formula, symmetry, theory, result, experiment
anhydrite (calcium sulphate), "Cmcm, no. 63", r²SCAN+rVV10, enthalpy of formation -2.4 eV per atom, "formation enthalpy -1434.5 kJ/mol (anhydrite, 298 K)"
YPt5Al2, I4/mmm, r2SCAN, enthalpy of formation -1.1 eV per atom, -
CoFeMn6, "P4/mmm, no. 123", r2SCAN, largest site-resolved magnetic moment 3.58 μ_B; μ0M 1.01 T; spin polarization ratio at the Fermi energy (absolute value) 31 %; energetic preference for ferromagnetism over the lowest-lying alternative ordering -183 meV per magnetic atom, -
6H-Ba3Ir2LiO9, -, r2SCAN, V/N 14 Å^3/atom, volume 13.80 Å³/atom (diffraction)